Relaxed structures from a DFT study of interstitial Ag in GeSe2 (I-42d)

They can include metastable forms and reference structures, such as a clean host or a free molecule. Learned potentials proposed many of the starting structures, and made any amorphous part.

A periodic cell (AgGe16Se32, net moment 1 μB), relaxed in HSE06:
49
Lattice="-11.5864 0 0 0 -11.5864 0 -5.7932 -5.7932 9.6418" pbc="T T T"
Ag -2.836 -8.631 0.019
Ge -5.807 -5.786 0.022
Ge -0.132 -5.718 0.031
Ge -11.438 -0.077 0.045
Ge -5.774 -0.041 0.005
Se -7.167 -7.323 1.185
Se -4.337 -4.393 1.226
Se -10.218 -4.297 1.176
Se -7.187 -1.502 1.195
Se -1.406 -1.448 1.183
Se -9.972 -10.376 1.273
Se -4.363 -10.309 1.42
Se -1.614 -6.833 1.464
Ge -11.599 -8.72 2.249
Ge -11.595 -2.867 2.439
Ge -5.779 -2.946 2.423
Ge -5.77 -8.702 2.489
Se -10.114 -13.062 3.641
Se -4.35 -13.092 3.627
Se -13.026 -10.149 3.642
Se -7.258 -10.103 3.645
Se -10.147 -7.264 3.553
Se -7.253 -4.363 3.6
Se -4.312 -7.304 3.692
Se -12.992 -4.265 3.725
Ge -8.733 -8.635 4.776
Ge -8.678 -2.924 4.813
Ge -14.488 -14.465 4.885
Ge -14.428 -8.762 4.867
Se -10.139 -10.142 5.934
Se -7.245 -13.063 6.016
Se -13 -7.264 6.016
Se -7.242 -7.276 6.023
Se -4.283 -4.388 6.046
Se -13.118 -13.02 6.136
Se -4.346 -10.136 6.088
Se -10.083 -4.347 6.069
Ge -8.683 -11.548 7.119
Ge -14.432 -5.847 7.23
Ge -8.641 -5.814 7.216
Ge -14.576 -11.605 7.329
Se -10.291 -12.947 8.205
Se -7.024 -16.027 8.307
Se -7.271 -10.112 8.323
Se -12.977 -15.99 8.427
Se -15.896 -7.299 8.369
Se -13.101 -10.177 8.516
Se -10.039 -7.216 8.498
Se -16.032 -13.009 8.568

A periodic cell (AgGe16Se32, net moment 1 μB), relaxed in DD-RSH-CAM:
49
Lattice="-11.5864 0 0 0 -11.5864 0 -5.7932 -5.7932 9.6418" pbc="T T T"
Ge -11.56 -11.595 0.019
Ag -2.979 -8.749 0.024
Ge -5.95 -5.702 0.037
Ge -5.67 -0.089 0.029
Se -10.204 -10.062 1.186
Se -10.198 -4.295 1.2
Se -4.394 -4.344 1.183
Se -7.163 -1.513 1.178
Se -1.437 -1.408 1.218
Se -7.398 -6.987 1.284
Se -1.411 -7.078 1.409
Se -4.193 -10.577 1.473
Ge -5.796 -8.667 2.239
Ge -11.601 -2.852 2.434
Ge -5.795 -2.937 2.449
Ge -11.597 -8.675 2.487
Se -10.134 -13.015 3.609
Se -7.248 -10.112 3.551
Se -10.118 -7.265 3.639
Se -4.363 -7.224 3.614
Se -13.025 -4.288 3.642
Se -4.384 -13.115 3.71
Se -13.051 -10.063 3.695
Se -7.269 -4.323 3.665
Ge -8.699 -14.446 4.82
Ge -8.655 -8.741 4.773
Ge -2.956 -8.605 4.844
Ge -14.473 -14.488 4.882
Se -7.244 -7.259 5.949
Se -10.135 -10.112 6.019
Se -4.368 -10.12 5.986
Se -10.114 -4.324 6.019
Se -13.095 -12.999 6.067
Se -7.299 -13.019 6.082
Se -13.047 -7.25 6.085
Se -4.25 -4.351 6.125
Ge -8.692 -5.844 7.132
Ge -8.742 -11.556 7.225
Ge -14.536 -11.528 7.229
Ge -14.392 -5.77 7.328
Se -7.09 -16.027 8.213
Se -10.374 -12.928 8.295
Se -10.111 -7.279 8.322
Se -15.991 -12.968 8.428
Se -13.078 -10.067 8.361
Se -7.337 -10.146 8.494
Se -15.843 -7.208 8.528
Se -12.929 -15.963 8.567
Ge -5.816 -11.532 9.639
